First-principles data

r2SCAN run on tetragonal YNi2Si2 (I4/mmm), (100) slab, 5.9 Å thin film (remark: doubtful) finished: density of states within about 0.2 eV of the Fermi level = 0.565 states/eV per atom
rev-vdW-DF2 run on WMoN2 (Imm2) finished: density of states within about 0.2 eV of the Fermi level = 0.529 states/eV per atom, mean Fermi velocity = 5.814 10⁵ m/s
r2SCAN run on orthorhombic LaNiZnSi (Cmmm), (100) slab, 10.4 Å thin film finished: density of states within about 0.2 eV of the Fermi level = 0.580 states/eV per atom
PBEsol run on orthorhombic TiWGe2Si2 (F222) finished: density of states within about 0.2 eV of the Fermi level = 0.397 states/eV per atom, shear modulus (Hill average) = 104.1 GPa, Young's modulus (Hill average) = 259.1 GPa
LDA run on monoclinic Bi2SbGaTe6 (Cm) (remark: doubtful) finished: density of states within about 0.2 eV of the Fermi level = 0.162 states/eV per atom
r2SCAN+D4 run on rhombohedral AlSb (R-3m) finished: density of states within about 0.2 eV of the Fermi level = 0.433 states/eV per atom, mean Fermi velocity = 10.91 10⁵ m/s
PBE run on CuO (P42/mmc) finished: density of states within about 0.2 eV of the Fermi level = 0.553 states/eV per atom, mean Fermi velocity = 2.996 10⁵ m/s
PBE run on α-NaHg finished: density of states within about 0.2 eV of the Fermi level = 0.390 states/eV per atom
rSCAN run on orthorhombic Si3CSn2 (Imm2) finished: density of states within about 0.2 eV of the Fermi level = 0.114 states/eV per atom
r2SCAN run on monoclinic ordered TiSi0.5Ge0.5 (C2/m), (010) slab, 9.1 Å thin film finished: density of states within about 0.2 eV of the Fermi level = 0.817 states/eV per atom
LDA run on orthorhombic WMo2 (Fmmm) finished: density of states within about 0.2 eV of the Fermi level = 0.578 states/eV per atom, mean Fermi velocity = 7.423 10⁵ m/s
PBE run on FeB-type HfSi, (100) slab, 3.4 Å thin film finished: density of states within about 0.2 eV of the Fermi level = 0.863 states/eV per atom
PW91 run on hexagonal Mn3Sn (P63/mmc) finished: density of states within about 0.2 eV of the Fermi level = 0.836 states/eV per atom, spin polarisation near the Fermi level = 0.90 %, largest spin moment on one atom = 1.714 μB; vs lab value: ordered moment = 3 μB (for Mn, by neutron diffraction)
rev-vdW-DF2 run on monoclinic Hf3S2Se2Te2 (C2/m), sheet, thickness 1 layer (remark: doubtful) finished: density of states within about 0.2 eV of the Fermi level = 0.148 states/eV per atom
PBE run on hexagonal Co3Ge2 (P-6m2), (11-20) slab, 3.9 Å thin film finished: density of states within about 0.2 eV of the Fermi level = 1.255 states/eV per atom, spin polarisation near the Fermi level = -47.81 %, largest spin moment on one atom = 1.291 μB
r2SCAN run on body-centered cubic Li finished: density of states within about 0.2 eV of the Fermi level = 0.437 states/eV per atom, mean Fermi velocity = 9.311 10⁵ m/s
PBEsol run on cubic Ta2ReRu (Fm-3m), (110) slab, 4.5 Å thin film finished: density of states within about 0.2 eV of the Fermi level = 0.729 states/eV per atom
LDA run on tetragonal SnCuO2 (P4mm) finished: density of states within about 0.2 eV of the Fermi level = 0.485 states/eV per atom
LDA run on monoclinic Ir3Rh (C2/m) finished: density of states within about 0.2 eV of the Fermi level = 0.968 states/eV per atom, mean Fermi velocity = 5.712 10⁵ m/s
optB86b-vdW run on rhombohedral Bi (R-3m), (10-11) surface, 18.9 Å film finished: density of states within about 0.2 eV of the Fermi level = 0.238 states/eV per atom
PBEsol run on trigonal NiZnSn2 (P-3m1) finished: density of states within about 0.2 eV of the Fermi level = 0.384 states/eV per atom, mean Fermi velocity = 8.910 10⁵ m/s
PBEsol run on TiAl2, (010) film, thickness ≈ 12 Å finished: density of states within about 0.2 eV of the Fermi level = 0.466 states/eV per atom
PBE run on trigonal CoAuAl3 (P3m1) finished: density of states within about 0.2 eV of the Fermi level = 0.230 states/eV per atom
PBEsol run on orthorhombic LiSnSb (Cmc21), (100) slab, 4.3 Å thin film finished: density of states within about 0.2 eV of the Fermi level = 0.459 states/eV per atom